DFT results

Zr$_{4}$TaC$_{4}$ (space group I4/m) was studied in r2SCAN (remark: metallic, and in good metals electrons carry most of the heat), where its K/G equals 1.58, its longitudinal wave speed c$_{L}$ equals 6.92 km/s, its speed of sound (transverse waves) equals 4.06 km/s, its Debye-averaged speed of sound equals 4.50 km/s, its θ$_{D}$ equals 555 K and its minimum lattice thermal conductivity equals 1.4 W m⁻¹ K⁻¹.
Within r2SCAN, Sc2Se2S (space group C2/m) is found to have a K/G of 1.43, a longitudinal wave speed c$_{L}$ of 5.14 km/s, a speed of sound (transverse waves) of 3.10 km/s, a Debye-averaged speed of sound of 3.42 km/s, a θ$_{D}$ of 358 K and a minimum lattice thermal conductivity of 0.78 W m⁻¹ K⁻¹.
UPtGa (space group P-62m) was studied in r2SCAN (remark: metallic, and in good metals electrons carry most of the heat), where its K/G equals 2.49, its longitudinal wave speed c$_{L}$ equals 3.72 km/s, its speed of sound (transverse waves) equals 1.90 km/s, its Debye-averaged speed of sound equals 2.13 km/s, its θ$_{D}$ equals 234 K and its minimum lattice thermal conductivity equals 0.57 W m⁻¹ K⁻¹.
Within r2SCAN, Hf$_{2}$CuAl$_{3}$ (space group R$\bar{3}$m) (remark: metallic, and in good metals electrons carry most of the heat) is found to have a K/G of 1.39, a longitudinal wave speed c$_{L}$ of 5.58 km/s, a speed of sound (transverse waves) of 3.39 km/s, a Debye-averaged speed of sound of 3.74 km/s, a θ$_{D}$ of 438 K and a minimum lattice thermal conductivity of 1.1 W m⁻¹ K⁻¹.
Within r2SCAN, Nb$_{2}$WMo$_{8}$ (space group C2/m) (remark: metallic, and in good metals electrons carry most of the heat) is found to have a K/G of 2.21, a longitudinal wave speed c$_{L}$ of 6.21 km/s, a speed of sound (transverse waves) of 3.30 km/s, a Debye-averaged speed of sound of 3.69 km/s, a θ$_{D}$ of 435 K and a minimum lattice thermal conductivity of 1.1 W m⁻¹ K⁻¹.
Within r2SCAN, SrIrCu (space group Imma) (remark: metallic, and in good metals electrons carry most of the heat) is found to have a K/G of 2.58, a longitudinal wave speed c$_{L}$ of 3.94 km/s, a speed of sound (transverse waves) of 1.99 km/s, a Debye-averaged speed of sound of 2.23 km/s, a θ$_{D}$ of 250 K and a minimum lattice thermal conductivity of 0.63 W m⁻¹ K⁻¹.
trigonal AgTmTe2 (space group P-3m1) was studied in r2SCAN+rVV10, where its K/G equals 2.56, its longitudinal wave speed c$_{L}$ equals 3.29 km/s, its speed of sound (transverse waves) equals 1.67 km/s, its Debye-averaged speed of sound equals 1.87 km/s, its θ$_{D}$ equals 184 K and its minimum lattice thermal conductivity equals 0.40 W m⁻¹ K⁻¹. Experiment gives AgTmTe2 (P-421m) a longitudinal speed of sound of 2.81 km/s (polycrystal) and a transverse speed of sound of 1.625 km/s (polycrystal).
La3B2N3 (space group P2/m) was studied in r2SCAN (remark: metallic, and in good metals electrons carry most of the heat), where its K/G equals 1.60, its longitudinal wave speed c$_{L}$ equals 5.65 km/s, its speed of sound (transverse waves) equals 3.30 km/s, its Debye-averaged speed of sound equals 3.66 km/s, its θ$_{D}$ equals 434 K and its minimum lattice thermal conductivity equals 1.1 W m⁻¹ K⁻¹.
Within r2SCAN+U, La$_{2}$MgMoO$_{6}$ (space group P$\bar{1}$) is found to have a K/G of 2.33, a longitudinal wave speed c$_{L}$ of 6.09 km/s, a speed of sound (transverse waves) of 3.18 km/s, a Debye-averaged speed of sound of 3.56 km/s, a θ$_{D}$ of 455 K and a minimum lattice thermal conductivity of 1.3 W m⁻¹ K⁻¹.
LaMg4Pd2 (space group P42/mnm) was studied in r2SCAN (remark: metallic, and in good metals electrons carry most of the heat), where its K/G equals 2.52, its longitudinal wave speed c$_{L}$ equals 4.37 km/s, its speed of sound (transverse waves) equals 2.23 km/s, its Debye-averaged speed of sound equals 2.50 km/s, its θ$_{D}$ equals 268 K and its minimum lattice thermal conductivity equals 0.64 W m⁻¹ K⁻¹.
Within r2SCAN, LiSi$_{2}$B (space group P4$_{2}$/nmc) is found to have a K/G of 1.17, a longitudinal wave speed c$_{L}$ of 9.85 km/s, a speed of sound (transverse waves) of 6.23 km/s, a Debye-averaged speed of sound of 6.85 km/s, a θ$_{D}$ of 871 K and a minimum lattice thermal conductivity of 2.3 W m⁻¹ K⁻¹.
K2LiAlH6 (space group R-3m) was studied in r2SCAN, where its K/G equals 1.17, its longitudinal wave speed c$_{L}$ equals 6.14 km/s, its speed of sound (transverse waves) equals 3.88 km/s, its Debye-averaged speed of sound equals 4.27 km/s, its θ$_{D}$ equals 553 K and its minimum lattice thermal conductivity equals 1.5 W m⁻¹ K⁻¹.
Within r2SCAN, Y$_{6}$CTe$_{3}$S$_{2}$ (space group C2/m) (remark: metallic, and in good metals electrons carry most of the heat) is found to have a K/G of 1.55, a longitudinal wave speed c$_{L}$ of 5.12 km/s, a speed of sound (transverse waves) of 3.02 km/s, a Debye-averaged speed of sound of 3.34 km/s, a θ$_{D}$ of 344 K and a minimum lattice thermal conductivity of 0.74 W m⁻¹ K⁻¹.
triclinic C13H13AgN4O3S (space group P-1) was studied in r2SCAN+rVV10, where its K/G equals 3.00, its longitudinal wave speed c$_{L}$ equals 3.57 km/s, its speed of sound (transverse waves) equals 1.71 km/s, its Debye-averaged speed of sound equals 1.93 km/s, its θ$_{D}$ equals 268 K and its minimum lattice thermal conductivity equals 0.85 W m⁻¹ K⁻¹.
Ni$_{2}$ZrSi (space group P6$_{3}$/mmc) was studied in r2SCAN (remark: metallic, and in good metals electrons carry most of the heat), where its K/G equals 1.96, its longitudinal wave speed c$_{L}$ equals 6.63 km/s, its speed of sound (transverse waves) equals 3.65 km/s, its Debye-averaged speed of sound equals 4.07 km/s, its θ$_{D}$ equals 506 K and its minimum lattice thermal conductivity equals 1.4 W m⁻¹ K⁻¹.
Within r2SCAN, GdZnGa (space group P6$_{3}$/mmc) (remark: metallic, and in good metals electrons carry most of the heat) is found to have a K/G of 1.41, a longitudinal wave speed c$_{L}$ of 4.34 km/s, a speed of sound (transverse waves) of 2.62 km/s, a Debye-averaged speed of sound of 2.90 km/s, a θ$_{D}$ of 316 K and a minimum lattice thermal conductivity of 0.71 W m⁻¹ K⁻¹.
Within r2SCAN+rVV10, AgSn2As3 (space group Cc) (remark: metallic, and in good metals electrons carry most of the heat) is found to have a K/G of 2.59, a longitudinal wave speed c$_{L}$ of 3.93 km/s, a speed of sound (transverse waves) of 1.99 km/s, a Debye-averaged speed of sound of 2.23 km/s, a θ$_{D}$ of 220 K and a minimum lattice thermal conductivity of 0.48 W m⁻¹ K⁻¹.
Within r2SCAN, MgHfIr$_{2}$ (space group P4/mmm) (remark: metallic, and in good metals electrons carry most of the heat) is found to have a K/G of 2.28, a longitudinal wave speed c$_{L}$ of 4.41 km/s, a speed of sound (transverse waves) of 2.32 km/s, a Debye-averaged speed of sound of 2.60 km/s, a θ$_{D}$ of 306 K and a minimum lattice thermal conductivity of 0.79 W m⁻¹ K⁻¹.
Ho$_{3}$SbO$_{3}$ (space group C2/m) was studied in r2SCAN, where its K/G equals 2.21, its longitudinal wave speed c$_{L}$ equals 4.55 km/s, its speed of sound (transverse waves) equals 2.42 km/s, its Debye-averaged speed of sound equals 2.70 km/s, its θ$_{D}$ equals 306 K and its minimum lattice thermal conductivity equals 0.76 W m⁻¹ K⁻¹.
Ni$_{3}$Co$_{3}$S$_{8}$ (space group R$\bar{3}$m) was studied in r2SCAN (remark: metallic, and in good metals electrons carry most of the heat), where its K/G equals 2.29, its longitudinal wave speed c$_{L}$ equals 6.49 km/s, its speed of sound (transverse waves) equals 3.41 km/s, its Debye-averaged speed of sound equals 3.82 km/s, its θ$_{D}$ equals 466 K and its minimum lattice thermal conductivity equals 1.2 W m⁻¹ K⁻¹.
ZrVZn$_{4}$ (space group F$\bar{4}$3m) was studied in r2SCAN (remark: metallic, and in good metals electrons carry most of the heat), where its K/G equals 1.65, its longitudinal wave speed c$_{L}$ equals 5.35 km/s, its speed of sound (transverse waves) equals 3.10 km/s, its Debye-averaged speed of sound equals 3.44 km/s, its θ$_{D}$ equals 412 K and its minimum lattice thermal conductivity equals 1.0 W m⁻¹ K⁻¹.
Within r2SCAN, CaY$_{5}$Zn$_{6}$ (space group Cmmm) (remark: metallic, and in good metals electrons carry most of the heat) is found to have a K/G of 1.67, a longitudinal wave speed c$_{L}$ of 4.52 km/s, a speed of sound (transverse waves) of 2.61 km/s, a Debye-averaged speed of sound of 2.89 km/s, a θ$_{D}$ of 304 K and a minimum lattice thermal conductivity of 0.67 W m⁻¹ K⁻¹.
Within r2SCAN, Sc$_{4}$PtZn$_{2}$Ga (space group R$\bar{3}$m) (remark: metallic, and in good metals electrons carry most of the heat) is found to have a K/G of 1.91, a longitudinal wave speed c$_{L}$ of 5.04 km/s, a speed of sound (transverse waves) of 2.80 km/s, a Debye-averaged speed of sound of 3.12 km/s, a θ$_{D}$ of 353 K and a minimum lattice thermal conductivity of 0.86 W m⁻¹ K⁻¹.
Within r2SCAN, Cu$_{2}$InAlSe$_{2}$S$_{2}$ (space group P1) is found to have a K/G of 2.49, a longitudinal wave speed c$_{L}$ of 4.83 km/s, a speed of sound (transverse waves) of 2.47 km/s, a Debye-averaged speed of sound of 2.77 km/s, a θ$_{D}$ of 297 K and a minimum lattice thermal conductivity of 0.71 W m⁻¹ K⁻¹.
Within r2SCAN, Hf$_{2}$VCo$_{3}$ (space group R$\bar{3}$m) (remark: metallic, and in good metals electrons carry most of the heat) is found to have a K/G of 2.22, a longitudinal wave speed c$_{L}$ of 5.23 km/s, a speed of sound (transverse waves) of 2.78 km/s, a Debye-averaged speed of sound of 3.10 km/s, a θ$_{D}$ of 385 K and a minimum lattice thermal conductivity of 1.0 W m⁻¹ K⁻¹.
Sr$_{2}$CaPt (space group Pnma) was studied in r2SCAN (remark: metallic, and in good metals electrons carry most of the heat), where its K/G equals 2.15, its longitudinal wave speed c$_{L}$ equals 2.97 km/s, its speed of sound (transverse waves) equals 1.59 km/s, its Debye-averaged speed of sound equals 1.78 km/s, its θ$_{D}$ equals 161 K and its minimum lattice thermal conductivity equals 0.32 W m⁻¹ K⁻¹.
Within r2SCAN, Hf$_{3}$MnN (space group Cmcm) (remark: metallic, and in good metals electrons carry most of the heat) is found to have a K/G of 1.53, a longitudinal wave speed c$_{L}$ of 4.57 km/s, a speed of sound (transverse waves) of 2.70 km/s, a Debye-averaged speed of sound of 2.99 km/s, a θ$_{D}$ of 350 K and a minimum lattice thermal conductivity of 0.86 W m⁻¹ K⁻¹.
Within r2SCAN, LaRh$_{2}$GeSi (space group I4mm) (remark: metallic, and in good metals electrons carry most of the heat) is found to have a K/G of 1.66, a longitudinal wave speed c$_{L}$ of 5.31 km/s, a speed of sound (transverse waves) of 3.07 km/s, a Debye-averaged speed of sound of 3.41 km/s, a θ$_{D}$ of 386 K and a minimum lattice thermal conductivity of 0.92 W m⁻¹ K⁻¹.
beta-NaFeO2-type LiFeO$_{2}$ was studied in r2SCAN+U, where its K/G equals 2.15, its longitudinal wave speed c$_{L}$ equals 6.31 km/s, its speed of sound (transverse waves) equals 3.38 km/s, its Debye-averaged speed of sound equals 3.77 km/s, its θ$_{D}$ equals 505 K and its minimum lattice thermal conductivity equals 1.5 W m⁻¹ K⁻¹. Experiment gives LiFeO2 (alloy, Fm-3m) a Debye temperature of 592 K (calorimetric, T³ term of low-temperature heat capacity).
SmNiAs (space group P$\bar{6}$m2) was studied in r2SCAN (remark: metallic, and in good metals electrons carry most of the heat), where its K/G equals 2.04, its longitudinal wave speed c$_{L}$ equals 4.77 km/s, its speed of sound (transverse waves) equals 2.60 km/s, its Debye-averaged speed of sound equals 2.90 km/s, its θ$_{D}$ equals 323 K and its minimum lattice thermal conductivity equals 0.78 W m⁻¹ K⁻¹.
Within r2SCAN, Ta$_{3}$Mo$_{3}$N$_{4}$ (space group P4mm) (remark: metallic, and in good metals electrons carry most of the heat) is found to have a K/G of 1.85, a longitudinal wave speed c$_{L}$ of 6.69 km/s, a speed of sound (transverse waves) of 3.75 km/s, a Debye-averaged speed of sound of 4.17 km/s, a θ$_{D}$ of 549 K and a minimum lattice thermal conductivity of 1.5 W m⁻¹ K⁻¹.
Na$_{2}$SiAs$_{2}$ (space group Ibam) was studied in r2SCAN, where its K/G equals 2.60, its longitudinal wave speed c$_{L}$ equals 3.82 km/s, its speed of sound (transverse waves) equals 1.92 km/s, its Debye-averaged speed of sound equals 2.16 km/s, its θ$_{D}$ equals 223 K and its minimum lattice thermal conductivity equals 0.51 W m⁻¹ K⁻¹.